Calculated properties

* CoSe (P63/mmc), (11-20) surface, 8.9 Å film: GGA-PBEsol E_surf 0.64 J m-2
* rutile WO2 (P42/mnm), (100) surface, 12.5 Å film: revPBE electronic DOS in a window of about ±0.2 eV centered on the Fermi energy 0.295 states/eV per atom
* InSb, (100) film, about 12 Å thick, with As for the outermost Sb: rVV10 mean nearest-neighbor separation 2.991 Å, out-of-plane distance between the outermost atoms 9.606 Å, nearest-neighbor distance between a substituted site and the rest of the film 2.964 Å
* BaSn (#63): GGA-PBEsol formation energy per atom -0.74 eV atom⁻¹
* CaCd2Zn5O8 (#156): GGA-PBEsol a 3.359 Å, lattice constant c 21.95 Å
* (010) ordered In0.5Ga0.5As0.75Sb0.25 surface (#8), film thickness 10.6 Å: GGA-PBEsol electron affinity 4.16 eV
* (010) BeCd2SSe2 surface (#44), film thickness 12.3 Å: GGA-PBEsol computed electronic band gap 1.33 eV
* HfTa2O6 (P-3m1): GGA-PBEsol electronic DOS in a window of about ±0.2 eV centered on the Fermi energy 0.283 states/eV per atom
* (0001) Ta2NbCo9 surface (#164), film thickness 6.3 Å: GGA-PBE electronic DOS in a window of about ±0.2 eV centered on the Fermi energy 1.788 states/eV per atom
* MgI2O6 (#4): GGA-PBEsol computed width of the largest electronic gap close to E_F 3.440 eV, computed E_gap (HOMO-LUMO) 3.440 eV
* hexagonal zinc selenide: HSE06@PBE computed electronic band gap 2.43 eV [experiment: band gap = 2.8 eV (wurtzite, 300 K, direct)]
* zinc-blende Si0.5Ge0.5: PET-OMAD-S (machine-learned potential) cell volume per atom 21.2 Å^3/atom
* titanium dioxide (TiO2), slab model of the (100) surface, around 9 angstroms thick, outermost oxygen swapped out for selenium: GGA-PBE work function 5.41 eV
* (10-10) NiAs-type chromium antimonide surface (#194), film thickness 3.4 Å: r2SCAN+rVV10 electronic DOS in a window of about ±0.2 eV centered on the Fermi energy 0.931 states/eV per atom, spin polarization ratio near the Fermi energy 8.65 %, maximum spin magnetic moment on a single atom 3.538 μB
* TaPtAl2 (#26): r²SCAN (remark: doubtful: it includes the strain energy of another functional's geometry) formation energy per atom -0.50 eV atom⁻¹
* vacancy-ordered double perovskite Cs2TeCl6 (Fm-3m): GGA-PBE computed electronic band gap 2.74 eV [experiment: optical gap = 2.51 eV (powder, optical absorption edge)]
* HfZr2N3 (#164), oxygen at the nitrogen position (O_N) (next to 6 Zr), doped with 8.33% oxygen: GGA-PBEsol a 3.201 Å, lattice constant c 7.876 Å, mean dopant-site bond length (CN = 6) 2.320 Å, ΔV_atom/V_atom -0.027 %
* (110) MnFe3B2 surface (#42), film thickness 3.5 Å: LDA magnetization M 1.17 μ_B/atom
* Hf4C3N (R-3m), (11-20) surface, 8.2 Å film: r²SCAN work function 3.52 eV
* ordered Cd0.5Zn0.5ClBr (#8), nanosheet, layer count 2: PET-OMAD-S+D3(BJ) (machine-learned potential) cleavage energy 0.32 J m-2
* Ti2Ni2GePt (#31): GGA-PBE cell volume per atom 14.6 Å^3/atom
* MoPI (P63mc), Te substituting for I, 1 in 8: r2SCAN+rVV10 a 3.392 Å, lattice constant c 12.64 Å, mean dopant-site bond length (CN = 3) 2.732 Å, ΔV_atom/V_atom -0.113 %
* (11-20) PbSb2O6-type strontium metaantimonate surface (#162), film thickness 8.0 Å: GGA-PBE mean nearest-neighbor separation 2.023 Å, slab thickness between the outermost nuclei 7.402 Å, shortest interatomic distance d_min 1.867 Å
* SnSTe (P3m1): rev-vdW-DF2 cell volume per atom 27.0 Å^3/atom